crystal; symmetry; system; functional; remark; result; observed
Ta3NbC2N2; P-6m2; neutral Nb vacancy, 32-atom cell, from the pure elements; PET-OMat-S (machine-learned potential); -; formation enthalpy 5.43 eV; -
Sr4Mg2In6Al7Cd; P-42m, tetragonal; distant pair; r2SCAN+rVV10; doubtful; pairwise interaction energy ΔE_int (positive = repulsive) 0.112 eV; -
SnSeS; -; sheet; r2SCAN; doubtful: the cell and its end members may not have kept one structure; enthalpy of mixing from the two-dimensional end members SnS2 and SnSe2 of the same structure type 6.624 meV per atom; -
Y4Rh3Au; P4/mmm, tetragonal; neutral Y-on-Rh antisite defect (site 2 of 2), 32-atom supercell, referenced to the pure elements; r2SCAN; doubtful; formation enthalpy 3.46 eV; -
LiLuSe2; R-3m, rhombohedral; -; r2SCAN; -; "elastic tensor component C44 20.98 GPa; ν_H 0.234; v_L (polycrystal) 3.682 km s⁻¹; v_t (polycrystal) 2.169 km s⁻¹; Θ_D (elastic) 254.8 K"; -
Mg3CdZn2O6; Pmm2, orthorhombic; Al dopant on a Zn site (site 1 of 2), substituted fraction x = 1/8; r2SCAN; -; substitutional energy -3.29 eV; -
Fe7Ni3; C2/m, monoclinic; (100) facet, film thickness 6.3 Å; PBEsol; -; work function 4.43 eV; -
MoNiB2; P21/m, monoclinic; -; HSE06; doubtful: it includes the strain energy of another functional's geometry; formation energy per atom -0.35 eV/atom; -
Ti3InS6; R-3; neutral Ti vacancy (site 1 of 2), 40-atom cell; LDA; doubtful; electronic DOS in a window of about ±0.4 eV centered on the Fermi energy 0.315 states/eV per atom; -
MgZr3Ir2NiAl2; Amm2, orthorhombic; -; HSE06; doubtful: it includes the strain energy of another functional's geometry; formation energy per atom -0.81 eV/atom; -
niobium(IV) oxide (NbO2); Pnma, orthorhombic; -; r2SCAN; -; electronic DOS in a window of about ±0.4 eV centered on the Fermi energy 0.465 states/eV per atom; -
SrTl2O2; R-3m, rhombohedral; -; MACE-MPA-0+D3(BJ) (machine-learned potential); -; "polycrystalline shear modulus in the Voigt-Reuss-Hill approximation 9.76 GPa; modulus of elasticity (Hill average) 25.67 GPa; elastic tensor component C11 78.20 GPa; elastic tensor component C12 31.43 GPa; elastic tensor component C13 11.31 GPa; elastic tensor component C33 15.58 GPa"; -
LiBC; P63/mmc; -; r2SCAN; -; a 2.740 Å; a = 2.75, c = 7.05 Å (hexagonal layered, powder, laboratory X-ray diffraction)
Mg2Sb3As; Cm, monoclinic; -; r2SCAN; -; V/N 27.0 Å³/atom; -
V2Ti2O7; P-1, triclinic; (010) facet, film thickness 10.0 Å; MACE-MPA-0 (machine-learned potential); -; specific surface energy 0.85 J/m2; -
Al12GeP7As2Sb2; P1; far pair; r2SCAN; doubtful: the reference from which the result counts may be unsound; pairwise interaction energy ΔE_int (positive = repulsive) -0.031 eV; -
Cs4TeSe5; Cm, monoclinic; -; WC; -; theoretical band gap E_g 0.75 eV; -
TaNi2Al3; P4/mmm; -; HISS+SOC; -; theoretical band gap E_g 0.00 eV; -
Lu3Au3Sb4; I-43d; -; HSE06; -; "theoretical largest energy gap near the Fermi level 0.985 eV; theoretical E_LUMO − E_HOMO 0.985 eV"; -
CuInSn2; P4/mmm, tetragonal; (110) facet, film thickness 4.5 Å; r2SCAN+SOC; -; specific surface energy 0.43 J/m2; -
ZnTe; P63mc; (10-10) surface, 11.1 Å film; PBEsol; -; conduction band minimum below the vacuum level 3.80 eV; ZnTe (zincblende, F-43m): electron affinity 3.53 eV (300 K)
Sc4AsSeS2; Cmmm, orthorhombic; -; r2SCAN; -; "electronic DOS in a window of about ±0.4 eV centered on the Fermi energy 0.488 states/eV per atom; ΔH_mix relative to Sc4AsSe3 (Cmmm) and Sc4AsS3 (Cmmm) 9.648 meV per atom"; -
SrCaSn2O6; Pmn21, orthorhombic; N dopant on an O site (site 4 of 4), substituted fraction x = 1/24; r2SCAN+rVV10; doubtful: it includes the strain energy of another functional's geometry; substitutional energy 5.20 eV; -
RhZnSb; F-43m, cubic; -; PBEsol+DMFT; -; "largest screened d-shell local moment in the paramagnetic phase 0.048 μ_B; instantaneous d-shell moment (maximum over sites) 1.072 μ_B; quasiparticle mass enhancement 1.056"; -